DFT results

## MgCd2Zn2S5 (Cm), (010) surface, 3.9 Å film
HSE06 results
calculated minimum direct band gap: 3.667 eV

## RhTaBaO₆ (P312), (112̄0)-oriented surface, 10.5 Å film
PBEsol results
remark: doubtful: the gap is so narrow that the bands may be crossed or inverted
calculated minimum direct band gap: 0.118 eV

## FeSb₂ (iron diantimonide) (Pnnm)
r2SCAN results
remark: doubtful: the gap is so narrow that the bands may be crossed or inverted
calculated minimum direct band gap: 0.345 eV
experiment: smallest direct gap = 0.13 eV (marcasite, optical conductivity)

## ordered Hg₀.₅Zn₀.₅Se (I4̄2d)
r2SCAN results
calculated minimum direct band gap: 0.442 eV

## BeGeN₂ (Pna2₁), (100)-oriented surface, 12.9 Å film
HISS results
calculated minimum direct band gap: 3.337 eV
experiment: bulk BeGeN2 (Pmc21): band gap = 4.9 eV (powder, diffuse reflectance)

## SnAu₂BaS₄ (I222), (010)-oriented surface, 3.8 Å film
HISS results
calculated minimum direct band gap: 3.566 eV

## ZnSb₂ (P2₁/c)
HSEsol+SOC results
calculated minimum direct band gap: 0.738 eV

## Hg2Zn3Se3Te2 (R3m), (11-20) surface, 8.5 Å film
HSE06 results
calculated minimum direct band gap: 1.879 eV

## SrMoO₄ (strontium molybdate(VI)) (P2₁/c), (001)-oriented surface, 7.0 Å film
HISS results
calculated minimum direct band gap: 6.353 eV

## MgTe₂ (magnesium ditelluride) (Pnnm), (010)-oriented surface, 7.0 Å film
HSE06 results
calculated minimum direct band gap: 1.511 eV

## TlI₃ (thallous triiodide) (Pnma), (001)-oriented surface, 14.4 Å film
optPBE-vdW results
calculated minimum direct band gap: 1.890 eV

## MgRb₂Cl₂Br₂ (I4/mmm), (100)-oriented surface, 7.5 Å film
vdW-DF-cx results
calculated minimum direct band gap: 3.871 eV

## HfK₂H₆ (P6̄2m), (101̄0)-oriented surface, 16.3 Å film
revTPSS results
calculated minimum direct band gap: 3.617 eV

## Cu₂Sr₃O₅ (Immm), (010)-oriented surface, 7.8 Å film
r2SCAN results
calculated minimum direct band gap: 0.224 eV

## Bi2SSe2 (Pnma)
r2SCAN+D3(BJ)+SOC results
calculated minimum direct band gap: 0.899 eV

## Cd2HgS3 (Cmc21), (100) surface, 6.2 Å film
PBEsol results
calculated minimum direct band gap: 1.645 eV

## ordered In₀.₅Ga₀.₅S₀.₅Te₀.₅ (P3̄m1)
HSE06+D3 results
calculated minimum direct band gap: 0.576 eV

## ordered In₀.₅Al₀.₅Sb₀.₅As₀.₅ (P3m1), (112̄0)-oriented surface, 4.3 Å film
HISS results
calculated minimum direct band gap: 2.579 eV

## ScBr3 (R-3), sheet, 3 layers
r2SCAN+D3(BJ) results
calculated minimum direct band gap: 3.492 eV
experiment: bulk ScBr3 (R-3): optical gap = 3.5 eV (p to d band edge, approximate, optical absorption)

## TlSe-type In₀.₅Ga₀.₅Te, (100)-oriented surface, 4.1 Å film
HSE06 results
calculated minimum direct band gap: 0.989 eV

## ordered AlAs₀.₂₅Sb₀.₇₅ (P3m1)
LAK results
calculated minimum direct band gap: 0.925 eV

## TlRb₂Br₃ (Immm), (010)-oriented surface, 10.1 Å film
r2SCAN results
calculated minimum direct band gap: 4.295 eV

## NbTl₂CsTe₄ (I4̄2m), (001)-oriented surface, 9.0 Å film
r2SCAN+D3(BJ) results
calculated minimum direct band gap: 1.964 eV

## Al₂GaN₃, film, in (010) orientation,, about 14 Å thick ({110} on the underlying cubic axes)
HSEsol results
calculated minimum direct band gap: 3.731 eV